Simulation summary

[MS2] spodumene (AlLiO6Si2): C33 = 281 GPa, C44 = 102 GPa, C66 = 81.8 GPa
[HSE06+D3] portlandite (CaH2O2): theoretical Eg = 6.18 eV
[revPBE+D3] TbPO4 (I41/amd): static dielectric constant = 9.1 [expt.: static permittivity 8.5 (ceramic, microwave frequency)]
[RPBE] Cr2O3 (R-3c, No. 167): static dielectric constant = 15.1 [expt.: static permittivity 12.83 (average over crystal directions)]
[r2SCAN meta-GGA] NaClO3 (P213): cell parameter a = 6.556 Å [expt.: a = 6.58 Å (G0_1 (NaClO3 type), diffraction)]
[B3LYP] orthorhombic GeS: cell parameter a = 12.362 Å, lattice constant b = 3.628 Å, length of lattice vector c = 4.903 Å [expt.: a = 10.481, b = 3.646, c = 4.299 Å (diffraction, on the paper's own axes)]
[optB88-vdW] CHf2Sn MAX phase: C33 = 254 GPa, C44 = 95.9 GPa, C66 = 86.6 GPa
[DFT-LDA] B2 AgLa: bulk modulus K = 65 GPa [expt.: bulk modulus 48.9 GPa (270 K, from measured elastic constants)]
[HSE06 hybrid DFT] Mg2Pb (Fm-3m): E_f = -0.12 eV/atom [expt.: formation enthalpy -53 kJ/mol]
[HSEsol] hexagonal close-packed Tc: cell parameter a = 2.704 Å, length of lattice vector c = 4.322 Å [expt.: a = 2.74, c = 4.398 Å (hexagonal, X-ray diffraction)]
[HSEsol] K3S4Sb (Cmc21, No. 36): highest vibrational frequency at Γ including longitudinal-transverse optical splitting = 404 1/cm
[PBE0] O6RbScSe2 (P63mc, No. 186): E_f = -1.81 eV/atom